DFT results

* WMo4 (Fmmm), (010) surface, 4.4 Å film: DFT-LDA mean NN distance 2.536 angstrom, film thickness (nucleus to nucleus) 2.086 angstrom, shortest interatomic distance 2.482 angstrom
* PbCdTe2(11-20) (No. 166), film thickness 6.6 Å: DFT (PBEsol) EA 4.57 eV
* Co2Pd(11-20) (No. 164), film thickness 5.1 Å: DFT (PBEsol) magnetization M 1.30 μB/atom
* Ga5Al3N8 (No. 156), manganese on the aluminum site (site 1 of 3), 16.7% Mn-doped: DFT (PBEsol) (remark: doubtful: the moment doesn't fit the electron count, so bands are partly filled on this k-mesh) total spin magnetic moment of the cell 3.563 μB, largest local magnetic moment (spin contribution) 3.214 μB
* RbWN2F (No. 123), neutral rubidium vacancy, 30-atom host supercell: LAK (remark: doubtful: the average over energy may be far from the value at the Fermi level itself, and can even change the other way) electronic density of states near the Fermi level (within about 0.4 eV) 0.324 states/eV per atom
* C1b NiMnSb(110), film thickness 4.1 Å: r2SCAN meta-GGA calculated band gap Eg 0.00 eV; vs observed: bulk NiMnSb (C1_b half-Heusler, F-43m): band gap 0 eV (metallic, no gap)
* PdNiSi2 (No. 31): DFT (PBE) electronic density of states near the Fermi level (within about 0.2 eV) 0.266 states/eV per atom
* Hf4TiCrN6 (No. 65): PET-OMat-S (machine-learned potential) arithmetic mean of the Voigt and Reuss shear moduli 142.1 GPa, VRH Young's modulus 357.2 GPa, frequency of the highest optical mode at Γ in the computed cell 668.4 1/cm, energy relative to the composition-weighted average of Hf2TiN3 and Hf2CrN3 in their I4/mmm forms 11.24 meV/atom, Voigt-Reuss-Hill Poisson ratio ν_VRH 0.257, longitudinal sound velocity vl (polycrystalline) 6.215 km/s
* HfZr2Se5Te (Cm), sheet, 1 layer: DFT (PBE) work function 5.07 eV
* InGa3Te2SeS, freestanding sheet: HSE06 hybrid DFT (remark: doubtful) ionization potential 5.88 eV
* V2AlGaO6 (R3): DFT (PBEsol) largest local magnetic moment (spin contribution) 1.458 μB, energy relative to the composition-weighted average of VAlO3 and VGaO3 in their R-3 forms 2.832 meV/atom
* PdAu, thin (001)-oriented layer, slab thickness ca. 12 Å, Miller indices {111} in the underlying cubic lattice, Ag substitution at the outermost Pd positions: DFT (PBEsol) work function 5.00 eV
* InGaAs2 (No. 38): PBE0+D3(BJ) calculated band gap Eg 1.28 eV; vs observed: Ga0.5In0.5As (alloy, F-43m): band gap 0.75 eV
* Fe2CoNi (No. 47), ruthenium on the cobalt site, 25% Ru-doped: DFT (PBEsol) electronic density of states near the Fermi level (within about 0.4 eV) 1.275 states/eV per atom, spin polarisation near the Fermi level -1.01 %, total spin magnetic moment of the cell 22.57 μB, largest local magnetic moment (spin contribution) 2.149 μB
* Bi2O2Se (No. 139): DFT (PBE) volume per atom 19.1 Å³ per atom; vs observed: volume 18.49 Å³/atom (diffraction)
* Ti2NbVO8 (C222): r2SCAN+rVV10 magnetization M 0.17 μB/atom